DFT results

rhombohedral H1 O2 Ta1 (R3m, No. 160)
functional: r²SCAN+rVV10
E_form: -1.85 eV/atom

rhombohedral B2 Cr1 (R-3m, No. 166)
functional: r²SCAN
E_form: -0.23 eV/atom
experimental value: B2 Cr1 (hexagonal, P6/mmm): formation enthalpy = -125.5 kJ/mol (298 K)

monoclinic Lu14 O47 Si14 (C2/m, No. 12)
functional: r²SCAN
E_form: -3.42 eV/atom

cubic Ba2 Si1 (Fm-3m, No. 225)
functional: HSE06
E_form: -0.35 eV/atom
experimental value: Ba2 Si1 (Pnma): formation enthalpy = -0.371 eV/atom (powder, Knudsen effusion vapour pressures)

triclinic ordered CdGe0.25Si0.75Sb0.25As1.75 (P1, No. 1)
functional: r²SCAN+rVV10
E_form: -0.14 eV/atom

orthorhombic Hf1 Si1 Te4 (Cmc21, No. 36)
functional: vdW-DF-cx
E_form: -0.43 eV/atom

orthorhombic La2 Pt1 Se2 (Pnma, No. 62)
functional: r²SCAN+rVV10
E_form: -1.85 eV/atom

cubic As5 Ga2 Ru3 (I-43m, No. 217)
functional: r²SCAN+rVV10
E_form: -0.33 eV/atom

tetragonal S18 Zn19 (P-4m2, No. 115)
functional: r²SCAN
E_form: -0.93 eV/atom

tetragonal Ni2 Sn1 Zr2 (P42/mnm, No. 136)
functional: r²SCAN
E_form: -0.60 eV/atom

trigonal Ir2 P2 Sr1 (P3221, No. 154)
functional: r²SCAN
E_form: -1.04 eV/atom

cubic Ba1 Cu1 P1 (P213, No. 198)
functional: r²SCAN+rVV10
E_form: -0.88 eV/atom